Compound; Symmetry; System; Method; Remark; Result; observed
NiCoFe2B2; Fmm2, No. 42; (1 1 0)-oriented surface, 7.2 Å film; GGA-PBEsol; -; "mean density of states in a window of roughly ±0.2 eV centred on EF 0.814 states/eV per atom; spin polarisation in the vicinity of the Fermi level -45.45 %; highest spin moment of any atom 2.857 μ_B"; -
Mo7TiN8; P3m1, No. 156; neutral N monovacancy (V_N) (site 3 of 4), 32-atom cell; GGA-PBE; -; mean density of states in a window of roughly ±0.4 eV centred on EF 0.430 states/eV per atom; -
hcp cadmium metal; -; -; GGA-PBEsol; -; average Fermi velocity 13.65 10⁵ m/s; -
cerussite (PbCO3); Pnma; (010) surface, 7.9 Å film; GGA-PBE; -; γ_surf 0.3 J m⁻²; -
CuPt-ordered In0.5Ga0.5P; -; (11-20)-oriented surface, 4.1 Å film; PW91; -; valence band maximum below the vacuum level 5.4 eV; -
PtPdTe2Se2; Pm; neutral Pt vacancy, 24-atom cell; GGA-PBE; -; "avg. 1NN radial relaxation around the defect (+ outward, − inward) 0.148 Å; greatest distance moved by any host atom 0.479 Å"; -
ordered HgSe0.8Te0.2; I-4m2, No. 119; (1 0 0)-oriented surface, 6.6 Å film; GGA-PBEsol; -; calculated Eg 0.5 eV; -
ordered Sc0.4In0.2Al0.2Ga0.2N; Imm2, No. 44; -; GGA-PBE; doubtful: it includes the strain energy of another functional's geometry; enthalpy of mixing ΔH_mix from the Imm2 end members Sc2InAl2N5 and Sc2InGa2N5 4.074 meV atom⁻¹; -
WSSe; R3m, No. 160; free-standing 2D crystal, 3 layers; GGA-PBE; -; calculated min. direct gap 0.723 eV; WSSe (alloy, P63/mmc): optical gap 1.77 eV (1 layer, micro-photoluminescence peak)
zincblende indium(III) antimonide; F-43m, No. 216; (1 1 0)-oriented surface, 14.1 Å film; r²SCAN; -; valence band maximum below the vacuum level 4.7 eV; ionisation energy 4.77 eV (single crystal, (110) face, 300 K, p-type, 5e14 cm-3, photoelectric emission)
CdHg2Se3; P3m1; -; HSE06; -; calculated Eg 0.3 eV; -
NaP2BiSe6; P21; -; HSE06+D3(BJ); -; calculated Eg 2.5 eV; -
Zn2CaP2; C2/m, No. 12; -; HSE06+D3(BJ); -; calculated Eg 1.5 eV; -
SnPb2S2Te; P3m1, No. 156; (11-20)-oriented surface, 4.3 Å film; HSE03; -; calculated min. direct gap 1.881 eV; -
ordered InTe0.5Se0.5; C2/m, No. 12; free-standing 2D crystal, 1 layer; LDA; -; me* 0.38 m_e; -
Zn2CdSeTe2; P3m1, No. 156; (11-20)-oriented surface, 6.4 Å film; HSE06; -; calculated Eg 2.5 eV; -
TaHf2S5Se; Cm, No. 8; -; LDA; -; mean density of states in a window of roughly ±0.2 eV centred on EF 0.299 states/eV per atom; -
β-Ga2O3; C2/m; (100) surface, 17.9 Å film; PET-MAD-S 1.6 (machine-learned potential); -; γ_surf 0.7 J m⁻²; -
Pt2PdMgN3F3; Pm, No. 6; -; GGA-PBE; -; E_f -0.5 eV/atom; -
AlGaO3; R3c, No. 161; neutral Ga monovacancy (V_Ga), 40-atom cell; GGA-PBEsol; -; "calculated largest gap near EF 3.692 eV; calculated energy gap between occupied and unoccupied states 0.000 eV"; AlGaO3 (alloy, R-3c): band gap 6.45 eV (film, XPS energy-loss onset)
InGaAl2O6; R3; Ge substituting for Al (site 2 of 2), 1 in 8; LDA; doubtful: it includes the strain energy of another functional's geometry; substitution energy 5.5 eV; -
Zn2LiAu; Fm-3m, No. 225; neutral Au antisite on the Li site (Au_Li), 32-atom cell; GGA-PBE; -; "avg. 1NN radial relaxation around the defect (+ outward, − inward) 0.003 Å; greatest distance moved by any host atom 0.071 Å"; -
Ru3YB2; P6/mmm, No. 191; substitutional C on the B site (C_B), 8.33% C; r²SCAN; -; mean density of states in a window of roughly ±0.4 eV centred on EF 0.619 states/eV per atom; -
VScZr5Te2; Amm2, No. 38; -; LDA; -; calculated Eg 0.0 eV; -
platinum(IV) sulfide (PtS2); P-3m1, No. 164; free-standing 2D crystal, 3 layers; GGA-PBE; -; valence band maximum below the vacuum level 5.4 eV; -
AgIn; P-6m2; (11-20) surface, 9.5 Å film; GGA-PBEsol; doubtful; mean density of states in a window of roughly ±0.2 eV centred on EF 0.345 states/eV per atom; -
CdSiH6; R-3, No. 148; substitutional Ga on the Si site (Ga_Si), 1 in 4; GGA-PBE; -; "unit cell dimension a 5.098 Å; cell length c 12.50 Å; average bond length at the dopant site (6 nearest neighbors) 1.738 Å; ΔV_atom/V_atom 1.402 %"; -
ordered PbS0.2Se0.8; I4/mmm, No. 139; (1 1 0)-oriented surface, 6.1 Å film; PW91; doubtful: it includes the strain energy of another functional's geometry; γ_surf 0.2 J m⁻²; -
B1 calcium selenide; -; (0 0 1)-oriented surface, 8.8 Å film; GGA-PBE; -; valence band maximum below the vacuum level 4.8 eV; -
HfSSe; P3m1; neutral Se-on-S antisite, under +1.5% of biaxial strain in the (0001) plane, 27-atom cell, from the pure elements; LDA; doubtful: it includes the strain energy of another functional's geometry; energy of formation 0.5 eV; -
Cu3InO2; R-3m, No. 166; substitutional Ni on the Cu site (Ni_Cu), 1 in 12; r²SCAN; doubtful: it includes the strain energy of another functional's geometry; substitution energy 0.1 eV; -
SnSSe; P2/m; sheet, 5 layers; optB88-vdW; -; valence band maximum below the vacuum level 6.3 eV; -